Simulation summary

r2SCAN gives Cd4SnSe5 (R-3m) a density ρ of 6.718 g cm⁻³, a ⟨d_NN⟩ of 2.859 Å, an a-axis lattice constant of 4.071 Å, a unit-cell parameter c of 49.77 Å and an average distance from the Se site to its 6 nearest neighbors of 2.877 Å.
PBEsol gives FeCo2Ga3 (P4/mmm) a density ρ of 9.220 g cm⁻³, a ⟨d_NN⟩ of 2.455 Å, an a-axis lattice constant of 2.845 Å, a unit-cell parameter c of 8.523 Å and an average distance from the Fe site to its 12 nearest neighbors of 2.585 Å.
r2SCAN gives MgCu8 (No. 139) a density ρ of 8.140 g cm⁻³, a ⟨d_NN⟩ of 2.509 Å, an a-axis lattice constant of 7.717 Å, a unit-cell parameter c of 3.650 Å and an average distance from the Cu site to its 12 nearest neighbors of 2.571 Å.
r2SCAN+rVV10 gives CdSn2O2I2 (No. 12) a density ρ of 6.035 g cm⁻³, a ⟨d_NN⟩ of 2.403 Å, an a-axis lattice constant of 12.68 Å, a b of 3.903 Å, a unit-cell parameter c of 8.436 Å and an angle β between the conventional lattice vectors a and c of 123.1 deg.
r2SCAN predicts that Hf4V2Ge5 (No. 72) has a density ρ of 10.61 g cm⁻³, a ⟨d_NN⟩ of 2.606 Å, an a-axis lattice constant of 8.175 Å, a b of 17.20 Å, a unit-cell parameter c of 5.250 Å and an avg. 1NN shell distance (Hf site) of 2.958 Å.
HSE06 predicts that Pb2MgSn2S5 (No. 166) has a density ρ of 5.789 g cm⁻³, a ⟨d_NN⟩ of 2.855 Å, an a-axis lattice constant of 4.067 Å, a unit-cell parameter c of 50.25 Å and an average distance from the Mg site to its 6 nearest neighbors of 2.717 Å.
r2SCAN gives Nb4RhCu (Cmmm) a density ρ of 9.009 g cm⁻³, a ⟨d_NN⟩ of 2.745 Å, an a-axis lattice constant of 4.606 Å, a b of 9.114 Å, a unit-cell parameter c of 4.725 Å and an average distance from the Nb site to its 13 nearest neighbors of 2.944 Å.
PBEsol predicts that MoNb5Co4Ni2 (Imm2) has a density ρ of 9.251 g cm⁻³, a ⟨d_NN⟩ of 2.473 Å, an a-axis lattice constant of 4.218 Å, a b of 12.06 Å, a unit-cell parameter c of 6.446 Å and an average distance from the Mo site to its 8 nearest neighbors of 2.433 Å.
r2SCAN predicts that CuCN2 (P63/mmc) has a density ρ of 4.252 g cm⁻³, a ⟨d_NN⟩ of 1.457 Å, an a-axis lattice constant of 3.171 Å, a unit-cell parameter c of 9.290 Å and an average distance from the Cu site to its 6 nearest neighbors of 2.131 Å.
r2SCAN predicts that YZr3N4 (No. 194) has a density ρ of 6.902 g cm⁻³, a ⟨d_NN⟩ of 2.301 Å, an a-axis lattice constant of 3.277 Å, a unit-cell parameter c of 21.65 Å and an average distance from the Zr site to its 6 nearest neighbors of 2.293 Å.
r2SCAN gives NbRu4Al3 (No. 65) a density ρ of 8.623 g cm⁻³, a ⟨d_NN⟩ of 2.604 Å, an a-axis lattice constant of 6.049 Å, a b of 12.17 Å, a unit-cell parameter c of 6.051 Å and an average distance from the Nb site to its 8 nearest neighbors of 2.651 Å.
Experiment gives SnI2 (C2/m) a density of 5.285 g/cm³. r2SCAN+rVV10 gives tin(II) iodide (No. 62) a density ρ of 5.201 g cm⁻³, a ⟨d_NN⟩ of 3.019 Å, an a-axis lattice constant of 8.540 Å, a b of 4.399 Å, a unit-cell parameter c of 12.66 Å and an avg. 1NN shell distance (I site) of 3.061 Å.
Experimentally, K3AuGe4 (Pmmn) has a = 6.655, b = 11.911, c = 6.081 Å (on the paper's own axes). r2SCAN predicts that K3AuGe4 (Pmmn) has a density ρ of 4.140 g cm⁻³, a ⟨d_NN⟩ of 2.840 Å, an a-axis lattice constant of 6.690 Å, a b of 11.89 Å, a unit-cell parameter c of 6.098 Å and an average distance from the K site to its 12 nearest neighbors of 3.673 Å.
HSE06 predicts that Be3HgS4 (No. 215) has a density ρ of 4.373 g cm⁻³, a ⟨d_NN⟩ of 2.194 Å, an a-axis lattice constant of 5.132 Å and an average distance from the S site to its 4 nearest neighbors of 2.230 Å.
r2SCAN gives LiCoC2O6 (R-3) a density ρ of 3.629 g cm⁻³, a ⟨d_NN⟩ of 1.431 Å, an a-axis lattice constant of 4.490 Å, a unit-cell parameter c of 14.62 Å and an average distance from the Co site to its 6 nearest neighbors of 1.914 Å.
Experiment gives PtTe2 (moncheite, P-3m1) a density of 10.16 g/cm³. r2SCAN+D3(BJ) gives platinum ditelluride (No. 186) a density ρ of 9.517 g cm⁻³, a ⟨d_NN⟩ of 2.689 Å, an a-axis lattice constant of 3.994 Å, a unit-cell parameter c of 11.38 Å and a shortest interatomic distance involving Pt of 2.688 Å.
r2SCAN+rVV10 predicts that WSn2S4Se2 (No. 12) has a density ρ of 5.725 g cm⁻³, a ⟨d_NN⟩ of 2.506 Å, an a-axis lattice constant of 19.74 Å, a b of 3.555 Å, a unit-cell parameter c of 5.847 Å and an angle β between the conventional lattice vectors a and c of 91.08 deg.
PBEsol gives Hg8Cd2SeS5Te4 (No. 8) a density ρ of 8.269 g cm⁻³, a ⟨d_NN⟩ of 2.558 Å, an a-axis lattice constant of 36.88 Å, a b of 4.101 Å, a unit-cell parameter c of 6.896 Å and an angle β between the conventional lattice vectors a and c of 96.67 deg.
PBEsol gives HfPt3Si4 (Pm) a density ρ of 11.33 g cm⁻³, a ⟨d_NN⟩ of 2.458 Å, an a-axis lattice constant of 5.396 Å, a b of 3.568 Å, a unit-cell parameter c of 6.889 Å and an angle β between the conventional lattice vectors a and c of 104.4 deg.
r2SCAN gives Sn5Pb4Si3 (P3m1) a density ρ of 6.311 g cm⁻³, a ⟨d_NN⟩ of 2.717 Å, an a-axis lattice constant of 4.507 Å, a unit-cell parameter c of 22.53 Å and an average distance from the Pb site to its 4 nearest neighbors of 2.823 Å.
HSE06 gives CsAuS2 (No. 63) a density ρ of 4.244 g cm⁻³, a ⟨d_NN⟩ of 2.653 Å, an a-axis lattice constant of 6.152 Å, a b of 14.31 Å, a unit-cell parameter c of 7.006 Å and an average distance from the Cs site to its 8 nearest neighbors of 3.711 Å.
PBEsol gives Ti3Rh6MnFe2 (No. 12) (remark: not the ground state) a density ρ of 9.613 g cm⁻³, a ⟨d_NN⟩ of 2.609 Å, an a-axis lattice constant of 8.949 Å, a b of 5.514 Å, a unit-cell parameter c of 6.519 Å and an angle β between the conventional lattice vectors a and c of 95.00 deg.
r2SCAN gives YSc4Ni5 (No. 123) a density ρ of 5.733 g cm⁻³, a ⟨d_NN⟩ of 2.729 Å, an a-axis lattice constant of 3.202 Å, a unit-cell parameter c of 15.88 Å and an avg. 1NN shell distance (Ni site) of 2.905 Å.
r2SCAN gives InGe3O6H3 (No. 160) a density ρ of 3.865 g cm⁻³, a ⟨d_NN⟩ of 1.407 Å, an a-axis lattice constant of 11.44 Å, a unit-cell parameter c of 4.912 Å and an average distance from the In site to its 6 nearest neighbors of 2.171 Å.